Calculated properties

- ScSb3Se4Te2 (Cm): rev-vdW-DF2 (remark: doubtful) directionally averaged hole effective mass (harmonic mean) 0.343 m0
- Fe2Co (P-3m1), -2.4% biaxial strain in the (0001) plane: WC calculated band gap 0.00 eV
- Mo-Co-Ni compound Mo3Co4Ni5 (P4/mmm, #123), -2.25% strain along [110], no Poisson relaxation: WC DOS near EF (about ±0.4 eV) 1.256 states/eV per atom
- NaAlSSe (R3m): SevenNet-0 (machine-learned potential) bulk modulus K 59 GPa
- ruthenium germanide Ru7Ge4 (Imm2, #44): BEEF-vdW DOS near EF (about ±0.4 eV) 0.877 states/eV per atom
- AlKSeS (P-1, #2), P-1 site ordering, fraction of unlike pairs = 71%: PET-OMAD-S (machine-learned potential) energy relative to the C2 ordering -0.749 meV atom⁻¹
- barium lanthanum silver selenide BaLaAgSe3 (P21/m, #11): DFT-PBEsol strong-absorption edge at α = 10 × 10⁴ cm⁻¹ 2.416 eV, optical reflectivity at a wavelength of 589 nm 28.60 %, index of refraction at 589 nm 3.288, absorption index k at 589 nm 0.181, index of refraction at 193 nm 1.918, absorption index k at 193 nm 2.067
- Y-Ru-Cu compound YRu2Cu3 (P6/mmm, #191): PET-OMat-S (machine-learned potential) (remark: without LO-TO splitting) top zone-centre optical mode 291 cm^-1
- Ru-Co-Sn compound Ru2CoSn (F-43m, #216): DFT-PBEsol ΔEf 0.29 eV atom⁻¹
- Pt-Ni-Cd compound Pt3Ni3Cd2 (Pmmm, #47): SevenNet-0 (machine-learned potential) VRH shear modulus G 43.93 GPa, VRH-averaged elastic modulus E 121.4 GPa, Poisson's ratio (Voigt–Reuss–Hill average) 0.382, longitudinal wave velocity of the polycrystalline aggregate 4.076 km/s, speed of sound (shear waves, polycrystal) 1.783 km/s, θD from elastic constants 244.1 K
- C14H8S6 (P21/c), at 2 GPa: PET-OMat-S+D3(BJ) (machine-learned potential) average volume per atom 11.5 Å³ per atom [expt.: C14H8S6 (P21/c) at ambient pressure: volume 13.42 Å³/atom (298 K, diffraction)]
- Mo-Co-Al compound MoCo2Al (Fm-3m, #225), up-down-up-down spin configuration: WC highest spin magnetic moment among all atomic sites 0.891 μ_B, total energy relative to the calculation initialised with parallel magnetic moments 39.40 meV per Co atom
- silver tin antimonide AgSnSb (F-43m, #216): DFT-PBEsol longitudinal wave velocity of the polycrystalline aggregate 3.347 km/s, speed of sound (shear waves, polycrystal) 1.292 km/s, θD from elastic constants 148.3 K
- Sr-Pb compound SrPb3 (R-3m, #166): PET-OMAD-S (machine-learned potential) average volume per atom 30.6 Å³ per atom [expt.: SrPb3 (P4/mmm): volume 30.84 Å³/atom (diffraction)]
- scandium copper sulfide ScCuS2 (R-3m, #166): hybrid DFT (HSE06) average volume per atom 22.0 Å³ per atom [expt.: ScCuS2 (P3m1): volume 18.40 Å³/atom (diffraction)]
- V-Ag compound V3Ag (Pm-3m, #221): r2SCAN+rVV10 average volume per atom 14.2 Å³ per atom
- C8H6N2O2S4 (P-1, #2), at 1 GPa: rVV10 directionally averaged hole effective mass (harmonic mean) 0.620 m0
- Ru-Ni-Al compound Ru2NiAl3 (P4/mmm, #123): DFT (r2SCAN) ΔEf -0.74 eV atom⁻¹
- TiGeSe (P4/nmm, #129): PET-MAD-S 1.6 (machine-learned potential) (remark: without LO-TO splitting) top zone-centre optical mode 311 cm^-1
- cesium silver bromide CsAgBr2 (P4/nmm, #129): DFT (r2SCAN) directionally averaged hole effective mass (harmonic mean) 1.060 m0, VRH shear modulus G 4.52 GPa, VRH-averaged elastic modulus E 12.49 GPa, stiffness matrix element C11 23.18 GPa, stiffness matrix element C12 21.84 GPa
- Mg-Ag-Al-Ga compound Mg12Ag2AlGa (Cmmm, #65), biaxial ε∥ = +1%, (001) plane: DFT-PBEsol average volume per atom 20.5 Å³ per atom
- LuBaO6I (P312, #149): hybrid DFT (HSE06) (remark: doubtful: it includes the strain energy of another functional's geometry) ΔEf -2.01 eV atom⁻¹
- Zr2Cu3AgSi4 (C222): DFT (LDA) DOS near EF (about ±0.2 eV) 0.236 states/eV per atom
- CsBr (Pm-3m), on the lattice of TlBr: evGW@r2SCAN calculated band gap 7.69 eV [expt.: unstrained CsBr (CsCl type, Pm-3m): band gap 7.3 eV (mostly low-temperature values)]
- NiMgPI (Pmm2, #25): DFT (r2SCAN) DOS near EF (about ±0.2 eV) 0.808 states/eV per atom, Fermi-surface average of vF 3.254 10⁵ m/s
- Fe-Ni compound Fe2Ni (Immm, #71): AM05 net spin moment 1.94 Bohr magnetons per atom
- Pt3S3TeSe2 (Cm, #8), biaxial ε∥ = -1.6%, (001) plane: DFT-PBEsol average volume per atom 19.6 Å³ per atom
- thallium selenide Tl2Se5 (C2/m, #12): DFT (r2SCAN) (remark: doubtful) directionally averaged hole effective mass (harmonic mean) 0.437 m0
- C15 Fe2Zr (Fd-3m, #227), constrained to the NpFe2 lattice: HISS calculated band gap 0.00 eV
- V-Co compound V11Co (Immm, #71), under uniaxial strain of +1.2% in the [001] direction: PET-OMat-S (machine-learned potential) average volume per atom 13.1 Å³ per atom
- calcite-type FeBO3 (R-3c, #167): TPSS net spin moment 0.00 Bohr magnetons per atom
- indium gallium aluminum antimonide InGaAl3Sb5 (Cm, #8), biaxial ε∥ = -0.8%, (001) plane: DFT-PBEsol CBM effective mass 0.05 m0